Calculated properties

Compound  Symmetry  Case  Method  Remark  Result  lab value
FeWO₃F₃  #146  -  r²SCAN+U+rVV10  -  bulk modulus 37 GPa  -
Li2AgSiO4  C2/c  -  HSE06  -  calculated least direct gap 2.14 eV; density 4.00 g/cm³; energy above competing phases 59 meV/atom  -
InVO4  Pban  -  r²SCAN  -  energy of formation -2.2 eV per atom  -
CuAlTeS  Cc  -  r²SCAN  -  density 4.62 g/cm³; energy above competing phases 45 meV/atom; cohesive energy 3.83 eV/atom  -
Fe₂PdS₄  #14  -  r²SCAN+rVV10  -  density 4.01 g/cm³; energy above competing phases 112 meV/atom; cohesive energy 4.22 eV/atom  -
KFe₂OF₅  #123  -  r²SCAN+U  -  energy of formation -2.5 eV per atom  -
Fe5B2P  I4/mcm  (001) surface  r²SCAN  -  work function 4.8 eV  -
Be₇B₂C₃(0001)  #186  -  r²SCAN  may be polar  surface energy 0.9 J/m²  -
Bi2SnS5  Pbam  -  r²SCAN+rVV10  -  net moment 0.0 μB per atom  -
2H-NbS₂  -  -  HSE06  -  calculated band gap 0.5 eV  band gap = 0 eV (a metal, no gap)
Th₁₄Hf₇TiO₄₄  #1  -  r²SCAN  -  volume 14 Å³ per atom  -
Cu₂HgBe₂O₆  #1  -  r²SCAN+rVV10  -  net moment 0.0 μB per atom  -
HgGeSe  #11  -  G0W0@HSE06 with spin-orbit coupling  -  inversion energy by G0W0 (negative if inverted) 0.25 eV; margin of the class by G0W0 0.25 eV  -
Ra₄AcThMo₂O₁₂  #9  -  HSE06  -  calculated least direct gap 1.70 eV; density 8.50 g/cm³; energy above competing phases 15 meV/atom  -
Ni₂Au₂Se₅  #11  -  r²SCAN+rVV10  the magnetic order is undecided  largest atomic moment 0.70 μB; magnetisation 0.02 T; size of the spin polarisation at Fermi level 33 %  -
In₃SbS₄  #2  -  r²SCAN+rVV10  -  volume 26 Å³ per atom  -
Zr(HPO4)F2  C2/m  -  r²SCAN+rVV10  -  shear modulus 19 GPa; Young's modulus 51 GPa  -
Ti3Mn4Al  P4/mmm  -  r²SCAN  -  volume 14 Å³ per atom  -
ZrWTe4  C2/m  -  r²SCAN+rVV10  -  density 7.59 g/cm³; energy above competing phases 100 meV/atom; cohesive energy 4.55 eV/atom; states at Fermi level 0.28 per eV per atom  -
La₃O₄  #166  -  r²SCAN  the magnetic order is undecided  net moment 0.1 μB per atom  -
HgI₂  #164  -  r²SCAN+rVV10  -  energy of formation -0.3 eV per atom  HgI2 (P42/nmc): formation enthalpy = -105.44 kJ/mol (298 K)
V₂Se₉  #15  -  HSE06  -  calculated band gap 1.6 eV  -
MnCoAs(101̄1)  #189  -  r²SCAN  -  surface energy 1.1 J/m²  -
VCuSi  #194  -  r²SCAN  -  largest atomic moment 1.84 μB; magnetisation 0.00 T; size of the spin polarisation at Fermi level 0.00 %; lead of parallel spins over the best other order -85 meV per magnetic atom  -
CaLa₃Fe₂Ti₂P₂N₆(001)  #99  -  r²SCAN  -  surface energy 0.8 J/m²  -
CaPtH6  R-3m  -  r²SCAN  -  shear modulus 27 GPa; Young's modulus 68 GPa  -
TiCo₅Bi  #143  -  the learned potential PET-OMATPES, at its own relaxed structure and not DFT's  -  volume in a learned potential, at its own relaxed structure 13.95 Å³ per atom; formation energy in a learned potential, at its own relaxed structures -0.056 eV per atom; energy above rivals in a learned potential, at its own relaxed structures 65 meV per atom  -
CoSO₃·5H₂O  #1  -  r²SCAN+rVV10  -  shear modulus 19 GPa; Young's modulus 48 GPa  -
PtGaAlO₅  #186  -  r²SCAN  -  volume 11 Å³ per atom  -
Sr₂PbSn  #38  -  r²SCAN  -  volume 36 Å³ per atom  -
Gd₃Al₅O₁₂  #164  -  r²SCAN  -  gain of a spin spiral over the lowest collinear order 0.7 meV per magnetic atom; twist of the spin spiral 713 ° per nm; period of the spin spiral 5 Å; angle from collinear of the spiral's nearest spins that turn 60 °  -
NbSn(210)  #198  -  r²SCAN  perhaps lowered by a distortion  surface energy 1.5 J/m²  -